Computed values

formula	space group	case	lab value	method	remark	result
Ti3Cu2Al	Pmmn	-	-	LDA	-	unit-cell parameter a 2.813 Å; lattice constant b 8.350 Å; unit cell dimension c 7.192 Å; ρ 5.853 g/cm3; average distance from each atom to its closest neighbor 2.575 Å
rhombohedral Ti$_{7}$CN$_{6}$	R$\bar{3}$m	+2.4% uniaxial deformation along [0001], cell otherwise fixed	-	PBE	-	D(E) averaged from about 0.4 eV below to about 0.4 eV above E$_{F}$ 0.417 states/eV per atom; E(ε) − E(0) 8.092 meV per atom; uniaxial stress σ (positive in tension) 11.27 GPa
cubic strontium titanate	-	+0.5% [111] uniaxial strain	unstrained SrTiO3 (Pm-3m): volume 11.91 Å³/atom (diffraction)	rev-vdW-DF2	-	V/N 12 A^3/atom
monoclinic ordered Ge$_{0.5}$Si$_{0.5}$O$_{2}$	P2	-	-	HSE06@PBE	-	computed energy band gap 6.3 eV
TaNbVN3	P3m1	-1.5% uniaxial strain along [0001]	-	LDA	-	mean strain normal to the load axis 0.288 %
TlTaO4	Cmc21	-1.6% biaxial strain in the (001) plane	-	PBE	-	largest Tl–ligand distance in the first coordination shell 2.569 Å; perpendicular strain ε$_{⊥}$ along the (001) normal 0.838 %
PdTaNbSe6	-	sheet, on the lattice of PdTaNbS6	-	r²SCAN	doubtful	D(E) averaged from about 0.2 eV below to about 0.2 eV above E$_{F}$ 0.170 states/eV per atom
tetragonal Sn$_{2}$ZrBa$_{3}$O$_{9}$	P4/mmm	(001) biaxial strain, ε = -1.2%	-	PBEsol	-	harmonic mean of the directional hole effective masses 1.721 m0
tetragonal ordered PbS$_{0.6}$Te$_{0.4}$	I$\bar{4}$m2	-	-	PET-OMat-S (machine-learned potential)	-	V/N 41 A^3/atom
SiGe7	P-43m	+1.6% biaxial strain in the (111) plane, other dimensions held	-	GFN1-xTB (tight binding)	without LO-TO splitting	top zone-centre optical mode 290 cm^-1
monoclinic Sc$_{3}$InO$_{6}$	Cm	-	-	PBE	-	average electron effective mass 0.60 m0
trigonal CV$_{2}$	P$\bar{3}$m1	(0001) biaxial strain, ε = +2.25%	-	PBE	without LO-TO splitting	top zone-centre optical mode 651 cm^-1
monoclinic ordered In$_{0.4}$Ga$_{0.6}$N	C2	-1% [010] uniaxial strain	-	PET-MAD-S 1.6+D3(BJ) (machine-learned potential)	-	V/N 13 A^3/atom
BaMn2Sb2	I4/mmm	-	ordered moment 3.83 μB (tetragonal ThCr2Si2-type, single crystal, for Mn, 6 K, single-crystal neutron diffraction)	PBE	not the ground state	D(E) averaged from about 0.2 eV below to about 0.2 eV above E$_{F}$ 0.858 states/eV per atom; spin polarization ratio near the Fermi energy -41.03 %; highest spin magnetic moment among all atomic sites 3.292 Bohr magnetons
rhombohedral GaBiSe$_{2}$Te	R3m	-	-	optB88-vdW	doubtful: the gap is so narrow that the bands may be crossed or inverted	computed lowest direct bandgap 0.760 eV
hexagonal Nb$_{3}$C$_{2}$	P6$_{3}$/mmc	-	-	MACE-MPA-0 (machine-learned potential)	-	V/N 14 A^3/atom
hexagonal MoSiC$_{2}$	P6$_{3}$mc	-	-	LDA	-	D(E) averaged from about 0.2 eV below to about 0.2 eV above E$_{F}$ 0.356 states/eV per atom
monoclinic TaY$_{2}$SbO$_{8}$	Cm	-	-	MACE-MPA-0 (machine-learned potential)	-	arithmetic mean of the Voigt and Reuss shear moduli 70.59 GPa; Hill Young's modulus E$_{H}$ 174.9 GPa; Hill-averaged Poisson ratio 0.239; longitudinal wave velocity of the polycrystalline aggregate 5.747 km/s; polycrystalline transverse sound velocity 3.366 km/s; elastic Debye temperature θ$_{D}$ 466.5 K
triclinic SnAgF$_{6}$	P$\bar{1}$	-	-	WC	doubtful: it relaxed to a cell whose proportions differ from the given one's by over 8%	D(E) averaged from about 0.2 eV below to about 0.2 eV above E$_{F}$ 0.779 states/eV per atom
monoclinic NbYCd$_{2}$O$_{6}$	Cc	-	-	r²SCAN	-	average electron effective mass 0.66 m0
trigonal Bi$_{5}$SbTe$_{6}$	P3m1	(0001) biaxial strain, ε = -1.5%	-	GFN1-xTB (tight binding)	-	E(ε) − E(0) 2.514 meV per atom; mean biaxial stress (tension positive) -0.910 GPa
rhombohedral SnPbSeTe	R3m	(0001) biaxial strain, ε = -1.2%	-	LDA	-	E(ε) − E(0) 1.993 meV per atom; mean biaxial stress (tension positive) -0.978 GPa
tetragonal InAu$_{2}$	I4/mmm	in the Au$_{2}$Al lattice	-	PBEsol+D3(BJ)	-	computed energy band gap 0.0 eV
trigonal ordered In$_{0.25}$Ga$_{0.75}$Se	P3m1	+0.75% [11$\bar{2}$0] uniaxial strain	-	PBE+D3(BJ)	-	mean strain normal to the load axis -0.190 %
Ti2SeTe3	P3m1	-	-	r2SCAN+rVV10	-	density of states at the Fermi energy 0.160 states/eV per atom
tetragonal ZrSc$_{2}$CaO$_{6}$	I$\bar{4}$2m	-	-	SevenNet-l3i5 (machine-learned potential)	without LO-TO splitting	top zone-centre optical mode 748 cm^-1
tetragonal ZnSrH$_{4}$	P4/mmm	-	-	PBE	-	heat of formation 0.1 eV per atom
monoclinic calcium metavanadate (CaV$_{2}$O$_{6}$)	C2/m	+1% [001] uniaxial strain	-	PBE	-	computed energy band gap 2.8 eV
monoclinic ordered Ge$_{0.3125}$Si$_{0.6875}$	Pm	(001) biaxial strain, ε = +0.5%	-	PBE	-	average electron effective mass 0.27 m0
hexagonal B$_{4}$N$_{3}$P	P$\bar{6}$m2	-	-	PBE+D3(BJ)	-	B$_{0}$ 105 GPa
cubic ordered Sn$_{0.5}$Ge$_{0.5}$	F$\bar{4}$3m	-	-	PBEsol	doubtful: it includes the strain energy of another functional's geometry	relative total energy (I$\bar{4}$m2 phase taken as zero) -78.94 meV per atom
Sr2Hg4CdAl	R-3m	-	-	WC	doubtful: it includes the strain energy of another functional's geometry	heat of formation -0.4 eV per atom